DFT results

PBE+D4+U gives InBiO2 in P4mm, #99 an average volume per atom of 18.0 A^3/atom.
PBEsol+D3(BJ) predicts that matlockite-type BaFI in P4/nmm, #129 (+1.6% axial strain along [100] at fixed cross-section) has a m_e* of 0.46 m0.
PBE+D3(BJ) predicts that GaAlO3 in R3m, #160 (-2% [1-100] uniaxial strain) has an average lateral strain of 1.025 %.
GFN1-xTB (tight binding) gives W2Mo2S7Se in Pm, #6 (remark: doubtful: it relaxed to a cell whose proportions differ from the given one's by over 8%) a harmonic average of the effective mass of holes over crystal directions of 0.912 m0.
DFT-r2SCAN predicts that TiTaCoAl3 in Amm2, #38 (under biaxial strain of +2.25% in the (010) plane, other dimensions fixed) has an average nearest-neighbor distance of 2.660 Å, a smallest first-neighbour distance of tantalum of 2.757 Å and a maximum first-shell bond length around tantalum of 3.051 Å.
PBE+D3(BJ) gives HfZrS2Se2 in P-3m1 (+3% uniaxial strain along [1-100]) an E_strained − E_unstrained of 7.460 meV atom⁻¹ and a uniaxial stress (tension positive) of 3.490 GPa.
HSE06@PBE predicts that Ta2O5 in Pbam (-1.2% biaxial strain in the (010) plane) has a theoretical bandgap energy of 4.94 eV. When unstrained Ta2O5 (Amm2) is measured, the band gap is 4.0 eV (powder, diffuse reflectance).
r2SCAN+D4 predicts that B2NP in Amm2, #38 (at 3 GPa) has a m_e* of 0.40 m0.
LAK predicts that RuNbMo2O10 in P4mm, #99 (remark: doubtful: it includes the strain energy of another functional's geometry) has a heat of formation of -2.14 eV atom⁻¹.
DFT-PBEsol gives CaGa2 in Fd-3m, #227 a heat of formation of -0.48 eV atom⁻¹. When CaGa2 (P63/mmc) is measured, the formation enthalpy is -116 kJ/mol (give or take 0.05, at 298 K, by liquid-gallium solution calorimetry).
EAM (force field) predicts that L10 FeNi in P4/mmm, #123 has an average volume per atom of 10.3 A^3/atom. In experiments on it, the volume is 11.49 Å³/atom (diffraction).
DFT-PBE predicts that delafossite CuTaN2 in R-3m (-1% uniaxial strain along [1-100]) has a harmonic average of the effective mass of holes over crystal directions of 0.332 m0, an E_strained − E_unstrained of 1.324 meV atom⁻¹ and a uniaxial stress (tension positive) of -3.198 GPa.
DFT (LDA) predicts that MgZnO2 in Pm, #6 (-0.75% (001) biaxial strain) has a m_e* of 0.26 m0.
MEAM (force field) predicts that MnFeNi2 in Pmmm, #47 (under +2.4% shear between [010] and [001]) (remark: not the ground state) has an E_strained − E_unstrained of 1.630 meV atom⁻¹ and a shearing stress (τ) of 1.875 GPa.
SevenNet-0 (machine-learned potential) predicts that SrRu2ZrO6 in Fm-3m, #225 has a modulus of rigidity (Hill average) of 23.52 GPa, a VRH Young's modulus of 67.92 GPa, a C11 of 269.6 GPa, a C12 of 168.0 GPa and a C44 of 13.21 GPa.
DFT (LDA) predicts that ScAl3O6 in R3, #146 (-1.5% (0001) biaxial strain) has an average volume per atom of 8.8 A^3/atom.
DFT-PBE predicts that PbHgSeTe in P3m1 (on the lattice of PbCdSeTe) has a theoretical bandgap energy of 0.20 eV.
DFT-PBEsol predicts that La3TiAl2O9 in P4/mmm, #123 (under biaxial strain of +3% in the (001) plane, other dimensions fixed) has an average nearest-neighbor distance of 2.088 Å, a smallest first-neighbour distance of aluminum of 1.867 Å and a maximum first-shell bond length around aluminum of 1.972 Å.
MACE-MPA-0 (machine-learned potential) gives MoCrSi2 in P21, #4 (-2.4% (001) biaxial strain) an average volume per atom of 13.4 A^3/atom.
DFT-PBEsol gives a sheet of NbSTe (remark: doubtful) an average nearest-neighbor distance of 2.561 Å, a geometric thickness (center to center of the outermost atoms) of 3.349 Å, a lattice parameter a of 3.470 Å and a ⟨d⟩ from the Nb site to its 3 NNs of 2.445 Å.
SevenNet-l3i5 (machine-learned potential) gives YTaAg2Cu8 in R3m, #160 (-2% (0001) biaxial strain) an E_strained − E_unstrained of 7.202 meV atom⁻¹ and an average in-plane stress (σ_xx + σ_yy)/2 (tensile > 0) of -4.157 GPa.
rev-vdW-DF2 gives FeTaS2Te2 in P-6m2, #187 an average volume per atom of 20.9 A^3/atom.
DFT-PBEsol gives Co3Au3Al2 in Fmmm, #69 a density of states N(E) averaged over approximately E_F ± 0.2 eV of 0.879 states/eV per atom, a spin polarization ratio near the Fermi energy of -73.45 % and a maximum local spin moment of 1.212 μB.
DFT-PBEsol gives ScPb2NbO6 in Amm2 (-1.5% biaxial strain in the (001) plane, other dimensions held) a harmonic average of the effective mass of holes over crystal directions of 0.533 m0, an E_strained − E_unstrained of 6.356 meV atom⁻¹ and an average in-plane stress (σ_xx + σ_yy)/2 (tensile > 0) of -4.937 GPa.
MACE-MPA-0 (machine-learned potential) predicts that Ga3PAs2 in P3m1 has a modulus of rigidity (Hill average) of 38.24 GPa, a VRH Young's modulus of 97.37 GPa, a C11 of 128.9 GPa, a C12 of 46.47 GPa, a C13 of 38.76 GPa and a C33 of 137.4 GPa.
DFT-PBEsol predicts that Zn4S2SeTe in P3m1, #156 (remark: without LO-TO splitting) has a highest phonon wavenumber at q = 0 (without LO–TO splitting) of 328 cm-1.
DFT-PBEsol predicts that zinc tin trioxide in R32, #155 has a heat of formation of -1.59 eV atom⁻¹.
DFT-r2SCAN gives AuCu5Sn6 in P-3m1, #164 (+1.5% [0001] uniaxial strain) a lattice parameter a of 4.162 Å, a lattice constant c of 15.58 Å, a crystal density of 8.718 g/cm3, an average nearest-neighbor distance of 2.635 Å, a smallest first-neighbour distance of gold of 2.733 Å and a maximum first-shell bond length around gold of 2.830 Å.
DFT (LDA) gives TaNbNi2Al4 in Cm (at 5 GPa) a density of states N(E) averaged over approximately E_F ± 0.2 eV of 0.744 states/eV per atom.
DFT-PBEsol gives Sc2In2GaN5 in R3m (+1.5% biaxial strain in the (0001) plane, other dimensions held) a theoretical lowest direct bandgap of 1.833 eV.
WC gives Fe7W in Im-3m, #229 (under +2.25% shear between [110] and [001]) a density of states N(E) averaged over approximately E_F ± 0.2 eV of 0.603 states/eV per atom, a spin polarization ratio near the Fermi energy of 8.22 % and a maximum local spin moment of 2.411 μB.
DFT-PBEsol predicts that La3YO6 in Cm, #8 (-1% (001) biaxial strain) has a lattice parameter a of 13.49 Å, a length of lattice vector b of 3.820 Å, a lattice constant c of 6.690 Å, a crystal density of 6.635 g/cm3, an average nearest-neighbor distance of 2.320 Å and a smallest first-neighbour distance of yttrium of 2.207 Å.